## Sc3Cs4O6 (No. 162)
DFT-r2SCAN results
B0: 26 GPa

## WBeZn2N4 (No. 82), (101) facet
DFT-r2SCAN results
surface formation energy: 1.57 J/m²

## AlGaNi3Si4 (No. 44), (031) facet, without spin polarization
DFT-r2SCAN results
surface formation energy: 1.43 J/m²

## Cu29Se16 (P1)
DFT-r2SCAN results
total magnetic moment per atom: 0.00 Bohr magnetons per atom

## CuBa10B5N12 (No. 12)
r2SCAN+rVV10 results
ΔEf: -1.11 eV per atom

## ordered CdSe0.75S0.25 (No. 31)
r2SCAN+rVV10 results
atomic volume: 27.5 Å³ per atom

## PdO2 (No. 58)
r2SCAN+rVV10 results
total magnetic moment per atom: 0.00 Bohr magnetons per atom

## InLiSeS (No. 12)
DFT-HSE06 results
computed direct band gap: 2.57 eV

## Ni6CoGe (No. 225)
DFT-r2SCAN results
atomic volume: 10.9 Å³ per atom

## Hf3OsSi3 (Cmcm)
DFT-r2SCAN results
atomic volume: 16.5 Å³ per atom

## Zn2Fe (No. 123), (111) facet
DFT-r2SCAN results
surface formation energy: 1.25 J/m²

## orthorhombic TiSm2O5
DFT-HSE06 results
remark: 4f moments left out
total magnetic moment per atom: 0.00 Bohr magnetons per atom

## In3Au7Pd8 (No. 65), (331) facet
r2SCAN+rVV10 results
surface formation energy: 1.45 J/m²

## TiCr2FeCa2O8 (No. 31), (010) facet
RPBE results
non-dissociative CO2 adsorption energy with the RPBE functional: -1.71 eV

## PtNi2N (No. 63)
DFT-PBEsol results
ΔEf: 0.21 eV per atom

## Nb2BiS4 (No. 166)
r2SCAN+rVV10 results
total magnetic moment per atom: 0.00 Bohr magnetons per atom

## GdCd5AlSn5Sb3As9 (P1), (01-1) surface
DFT-r2SCAN results
remark: may be polar
surface formation energy: 0.59 J/m²

## SiO2 (No. 12)
DFT-HSE06 results
computed direct band gap: 7.42 eV
expt.: SiO2 (P42/mnm): optical gap = 8.75 eV (single crystal, 290 K, optical absorption threshold)

## ordered Sn0.5Ge0.5P2N4 (No. 7)
r2SCAN+rVV10 results
shear modulus G: 76 GPa
E: 183 GPa

## ordered In0.5Ga0.5Sb0.5As0.5 (No. 33)
DFT-HSE06 results
computed direct band gap: 0.61 eV
mass per unit volume: 5.56 g/cm³

## Co3Zn4 (I4/mmm), (001) surface, slab: large
DFT-r2SCAN results
r2SCAN-calculated carbon adsorption energy ΔE_C: 2.44 eV
r2SCAN-calculated oxygen adsorption energy ΔE_O: -0.52 eV
carbon adsorption energy minus oxygen adsorption energy with the r2SCAN meta-GGA functional: 2.97 eV

## LiGdMg2Mo6O16 (P3m1)
r2SCANh results
remark: the magnetic order is undecided
total magnetic moment per atom: 0.27 Bohr magnetons per atom

## In2Y3RbSe6 (No. 2)
r2SCAN+rVV10 results
shear modulus G: 20 GPa
E: 47 GPa

## SnYF7 (No. 4), (001) facet, against: Si
band alignment (HSE06, as a correction to r2SCAN+rVV10) results
HSE06 conduction band offset at the most stable surface relative to Si: -0.28 eV
energy barrier for hole transfer from silicon at the most stable face with the HSE06 hybrid functional: 6.64 eV
lowest barrier to carrier injection from silicon with the HSE06 hybrid functional: -0.28 eV